DFT results

When Pt10PbGe (P-1) is calculated with DFT-PBEsol (remark: without LO-TO splitting), the highest Γ-point phonon frequency is 212 cm⁻¹.

We ran MACE-MPA-0 (machine-learned potential) on Mo4AlC2As (P-6m2) (remark: without LO-TO splitting) and found that its highest Γ-point phonon frequency is 387 cm⁻¹.

We ran PBEsol+D3(BJ)-ATM on Heusler HfPd2Sn (Fm-3m) (remark: without LO-TO splitting) and found that its highest Γ-point phonon frequency is 156 cm⁻¹.

When NbCr2 (Fd-3m) (on the lattice of VCr2) is calculated with DFT-PBEsol (remark: without LO-TO splitting), the highest Γ-point phonon frequency is 500 cm⁻¹.

Measurements on Si0.5Ge0.5 (diamond-type random alloy, Fd-3m) find a highest zone-centre phonon of 490 cm⁻¹ (film, 300 K, Raman scattering). We ran PET-OMat-S (machine-learned potential) on ordered Si0.5Ge0.5 (Imm2) (remark: without LO-TO splitting) and found that its highest Γ-point phonon frequency is 439 cm⁻¹.

We ran DFT-HSE06 on LaNiPdAs2 (I-4m2) (biaxially strained by +1.5% in the (110) plane, cell otherwise fixed) (remark: without LO-TO splitting) and found that its highest Γ-point phonon frequency is 218 cm⁻¹.

In experiments on CdP2 (P43212), the highest zone-centre phonon is 465.7 cm⁻¹ (single crystal, infrared reflectance). When tetragonal cadmium diphosphide is calculated with DFT-PBEsol (remark: without LO-TO splitting), the highest Γ-point phonon frequency is 464 cm⁻¹.

When ScFeGa5 (P4/mmm) is calculated with DFT-PBEsol (remark: without LO-TO splitting), the highest Γ-point phonon frequency is 297 cm⁻¹.

We ran rev-vdW-DF2 on HfNb2 (P-6m2) (remark: without LO-TO splitting) and found that its highest Γ-point phonon frequency is 190 cm⁻¹.

We ran DFT-PBEsol on Ta2Pb (I4/mmm) (remark: without LO-TO splitting) and found that its highest Γ-point phonon frequency is 162 cm⁻¹.

When CdZnSeTe (Pmm2) is calculated with DFT-r2SCAN (remark: without LO-TO splitting), the highest Γ-point phonon frequency is 180 cm⁻¹.

We ran optB88-vdW on germanous oxide (Pmn2_1) (remark: without LO-TO splitting) and found that its highest Γ-point phonon frequency is 563 cm⁻¹.

We ran DFT-PBEsol on W3Pd (Pm-3n) (remark: without LO-TO splitting) and found that its highest Γ-point phonon frequency is 248 cm⁻¹.

When ScHfPtPd (F-43m) is calculated with DFT-PBEsol (remark: without LO-TO splitting), the highest Γ-point phonon frequency is 219 cm⁻¹.

We ran MACE-MPA-0 (machine-learned potential) on CsSeO4 (P-1) (remark: without LO-TO splitting) and found that its highest Γ-point phonon frequency is 853 cm⁻¹.

We ran DFT-r2SCAN on BaSrZr2O6 (Imm2) (remark: without LO-TO splitting) and found that its highest Γ-point phonon frequency is 793 cm⁻¹.

When Ti6Nb3NiPd2 (Cmmm) ([100]–[001] shear strain: +1.12%) is calculated with PET-OMat-S (machine-learned potential) (remark: without LO-TO splitting), the highest Γ-point phonon frequency is 252 cm⁻¹.

Measurements on unstrained PdSe2 (orthorhombic puckered pentagonal layered, Pbca) find a highest zone-centre phonon of 271.5 cm⁻¹ (300 K, Raman). When 1T-palladium diselenide (+2% uniaxial deformation along [0001], cell otherwise fixed) is calculated with MACE-MPA-0 (machine-learned potential) (remark: without LO-TO splitting), the highest Γ-point phonon frequency is 191 cm⁻¹.

When HfNb3 (P4/mmm) is calculated with DFT-PBEsol (remark: without LO-TO splitting), the highest Γ-point phonon frequency is 192 cm⁻¹.

When MgGeP2 (I-42d) (+2.4% uniaxial strain along [001]) is calculated with r2SCAN+D3(BJ) (remark: without LO-TO splitting), the highest Γ-point phonon frequency is 396 cm⁻¹.

When strontium pyrotantalate (Cmcm) is calculated with DFT-r2SCAN (remark: without LO-TO splitting), the highest Γ-point phonon frequency is 878 cm⁻¹.

We ran DFT-PBEsol on Zr2Al (P-62m) (remark: without LO-TO splitting) and found that its highest Γ-point phonon frequency is 327 cm⁻¹.

We ran DFT-r2SCAN on ordered Cs2S0.5Te0.5 (R-3m) (remark: without LO-TO splitting) and found that its highest Γ-point phonon frequency is 150 cm⁻¹.

When TaMo5 (C2/m) is calculated with EAM (force field) (remark: without LO-TO splitting), the highest Γ-point phonon frequency is 271 cm⁻¹.

We ran PET-OMAD-S (machine-learned potential) on ordered Na0.5Rb0.5BiS2 (C2) (remark: without LO-TO splitting) and found that its highest Γ-point phonon frequency is 262 cm⁻¹.

We ran DFT-PBEsol on CaBi2O4 (C2/m) (remark: without LO-TO splitting) and found that its highest Γ-point phonon frequency is 495 cm⁻¹.

When ordered Hf0.5Ti2.5MoGa2 (C2/m) (+0.8% equibiaxial strain in (001)) is calculated with PET-OMAD-S (machine-learned potential) (remark: without LO-TO splitting), the highest Γ-point phonon frequency is 295 cm⁻¹.

When WMoTaC3 (P-6) is calculated with HISS (remark: without LO-TO splitting), the highest Γ-point phonon frequency is 693 cm⁻¹.

We ran MACE-MPA-0 (machine-learned potential) on ordered Pd2Ge0.5Si0.5 (P4/mmm) (remark: without LO-TO splitting) and found that its highest Γ-point phonon frequency is 318 cm⁻¹.

We ran DFT-PBEsol on ordered Cd0.4Mg0.6S0.4Te0.6 (R3m) (remark: without LO-TO splitting) and found that its highest Γ-point phonon frequency is 302 cm⁻¹.

When ZrSn2Te6 (P-31m) is calculated with DFT (LDA) (remark: without LO-TO splitting), the highest Γ-point phonon frequency is 188 cm⁻¹.

We ran DFT-r2SCAN on iridium monoboride (P6_3/mmc) (remark: without LO-TO splitting) and found that its highest Γ-point phonon frequency is 639 cm⁻¹.